{"formula": "Rh3Y2Ge", "sg": "R-3m", "xc": "r²SCAN", "rigidity modulus [GPa]": 55, "elastic modulus [GPa]": 147}
{"formula": "Bi3GaNd5", "sg": "P63/mcm", "case": "(11-20) surface plane", "xc": "r2SCAN+rVV10", "WF [eV]": 3.5}
{"formula": "CoMn5", "sg": "Cmmm", "xc": "r²SCAN", "E_surf for the lowest-energy termination of the most easily formed face [J/m2]": 1.56, "work function of the most stable termination of the lowest-energy surface [eV]": 4.36}
{"formula": "CrBaO4", "sg": "I41/a", "xc": "HSE", "theoretical minimum direct energy gap [eV]": 4.12, "theoretical band gap in the presence of spin-orbit coupling [eV]": 4.06, "lab value": "CrBaO4 (Pnma): band gap 2.63 eV, band gap 2.63 eV (powder, UV-visible diffuse reflectance)"}